According to r2SCAN+SOC, Sc2HfLi (P4/mmm) has an electronic density of states near the Fermi level (within about 0.2 eV) of 1.106 states/eV per atom.
At the PBEsol level, Al4N3As (R-3m) shows an electronic density of states near the Fermi level (within about 0.2 eV) of 0.142 states/eV per atom.
According to HSE06, Sr2CdIn3 (Cm) has an electronic density of states near the Fermi level (within about 0.2 eV) of 0.306 states/eV per atom.
At the HISS level, Co2ZnGe2 (P-3m1) shows an electronic density of states near the Fermi level (within about 0.2 eV) of 0.354 states/eV per atom.
According to LDA, Ir2CuAl4 (R-3m) (+2.25% shear strain between [1-100] and [11-20]) has an electronic density of states near the Fermi level (within about 0.2 eV) of 0.266 states/eV per atom.
According to WC, RuRh3Al4 (Pmmm) has an electronic density of states near the Fermi level (within about 0.2 eV) of 0.178 states/eV per atom.
According to HSE06, TiAl (P-6m2) has an electronic density of states near the Fermi level (within about 0.2 eV) of 0.782 states/eV per atom and a mean Fermi speed of 4.741 10⁵ m/s.
At the HSE06 level, Ga2AlN2P (P3m1) ((11-20)-plane biaxial strain: -2%) shows an electronic density of states near the Fermi level (within about 0.2 eV) of 0.029 states/eV per atom.
According to LDA, ScPd4CuGa2 (P4/mmm) has an electronic density of states near the Fermi level (within about 0.2 eV) of 0.495 states/eV per atom.
At the MS1 level, MoAl (Cmmm) (at the lattice parameters of NbAl) shows an electronic density of states near the Fermi level (within about 0.2 eV) of 0.764 states/eV per atom and a mean Fermi speed of 5.795 10⁵ m/s.
At the PBEsol level, Ca2Si3 (Immm) shows an electronic density of states near the Fermi level (within about 0.2 eV) of 0.469 states/eV per atom, a direction-averaged ω_p of 5.828 eV and a direction-averaged ρλ of 11.27 10⁻¹⁶ Ω m².
At the LAK level, Sn7C (Amm2) shows an electronic density of states near the Fermi level (within about 0.2 eV) of 0.248 states/eV per atom.
According to SOGGA, BaRuIn3 (Pm-3m) has an electronic density of states near the Fermi level (within about 0.2 eV) of 0.600 states/eV per atom, an arithmetic mean of the Voigt and Reuss shear moduli of 34.27 GPa, a Hill-averaged Young's modulus of 88.54 GPa, an elastic constant C11 of 184.2 GPa, an elastic constant C12 of 14.19 GPa and an elastic constant C44 of 16.65 GPa.
According to LDA, ErPtP (F-43m) has an electronic density of states near the Fermi level (within about 0.2 eV) of 4.887 states/eV per atom, a mean Fermi speed of 0.321 10⁵ m/s, a spin polarization around the Fermi energy of -97.09 % and a largest on-site spin moment of 2.754 Bohr magnetons.
According to LDA, PtCuAl (Imm2) has an electronic density of states near the Fermi level (within about 0.2 eV) of 0.278 states/eV per atom and a mean Fermi speed of 9.467 10⁵ m/s.
According to WC, Hf2Ti2O (P-3m1) has an electronic density of states near the Fermi level (within about 0.2 eV) of 0.843 states/eV per atom.
According to optB88-vdW+SOC, Zr2VFe3 (R-3m) (at p = 4 GPa) (remark: doubtful) has an electronic density of states near the Fermi level (within about 0.2 eV) of 1.163 states/eV per atom, a largest on-site spin moment of 1.284 Bohr magnetons and a largest single-atom μ_orb (magnitude) of 0.050 Bohr magnetons.
At the HSEsol level, NbW (Cmmm) shows an electronic density of states near the Fermi level (within about 0.2 eV) of 0.625 states/eV per atom and a mean Fermi speed of 7.486 10⁵ m/s.
At the r2SCAN level, BaPt2Zn2 (I4/mmm) (at 2 GPa) shows an electronic density of states near the Fermi level (within about 0.2 eV) of 0.341 states/eV per atom.
According to r2SCAN+rVV10, TaWS2Se2 (P3m1) has an electronic density of states near the Fermi level (within about 0.2 eV) of 0.418 states/eV per atom.
According to PBEsol, Ti3LiAl2 (Cmmm) has an electronic density of states near the Fermi level (within about 0.2 eV) of 1.066 states/eV per atom, an arithmetic mean of the Voigt and Reuss shear moduli of 41.44 GPa, a Hill-averaged Young's modulus of 108.8 GPa, a direction-averaged ω_p of 3.856 eV, a direction-averaged ρλ of 10.72 10⁻¹⁶ Ω m² and a Hill-averaged Poisson ratio of 0.313.
At the LDA level, SrAg2PtGe (I4mm) shows an electronic density of states near the Fermi level (within about 0.2 eV) of 0.436 states/eV per atom.
At the PBEsol level, Zr4Cr (R-3m) shows an electronic density of states near the Fermi level (within about 0.2 eV) of 1.097 states/eV per atom, an arithmetic mean of the Voigt and Reuss shear moduli of 36.30 GPa, a Hill-averaged Young's modulus of 98.14 GPa, an elastic constant C11 of 157.2 GPa, an elastic constant C12 of 82.33 GPa and an elastic constant C13 of 80.55 GPa.
According to HSE06, L10 VPt ([001] axis strained uniaxially by -1%) has an electronic density of states near the Fermi level (within about 0.2 eV) of 0.418 states/eV per atom, a mean Fermi speed of 7.003 10⁵ m/s, a strain energy E_s of 1.648 meV atom⁻¹ and a uniaxial stress (+ tensile, − compressive) of -3.423 GPa.
At the N12 level, Zr2Ag3Ge (Pmm2) (at the lattice parameters of Zr2Zn3Ge) shows an electronic density of states near the Fermi level (within about 0.2 eV) of 0.657 states/eV per atom.
At the LDA+SOC level, HfPt2In (P4/mmm) shows an electronic density of states near the Fermi level (within about 0.2 eV) of 0.489 states/eV per atom and a mean Fermi speed of 4.954 10⁵ m/s.
According to PBEsol+U, EuMg2Au (Cmcm) has an electronic density of states near the Fermi level (within about 0.2 eV) of 0.561 states/eV per atom, a spin polarization around the Fermi energy of 0.48 % and a largest on-site spin moment of 6.769 Bohr magnetons.
At the HSE06 level, TiMo2 (Cmme) shows an electronic density of states near the Fermi level (within about 0.2 eV) of 0.866 states/eV per atom.
According to r2SCAN, RhIn2 (Fm-3m) (remark: doubtful) has an electronic density of states near the Fermi level (within about 0.2 eV) of 0.492 states/eV per atom and an energy relative to the I4/mcm phase of 17.20 meV atom⁻¹.
According to LDA+SOC, L10 CoPt (P4/mmm) (ε = +2% along [001], all other strain components zero) has an electronic density of states near the Fermi level (within about 0.2 eV) of 1.252 states/eV per atom, a largest on-site spin moment of 1.762 Bohr magnetons and a largest single-atom μ_orb (magnitude) of 0.094 Bohr magnetons. Measurements on CoPt (P4/mmm) find an ordered moment of 1.7 μB (for Co, on a powder).
At the r2SCAN+rVV10 level, L12 TiIr3 (Pm-3m) shows an electronic density of states near the Fermi level (within about 0.2 eV) of 0.637 states/eV per atom, a mean Fermi speed of 4.971 10⁵ m/s, a direction-averaged ω_p of 6.055 eV and a direction-averaged ρλ of 7.889 10⁻¹⁶ Ω m².
According to r2SCAN+SOC, B2 VRu has an electronic density of states near the Fermi level (within about 0.2 eV) of 1.556 states/eV per atom.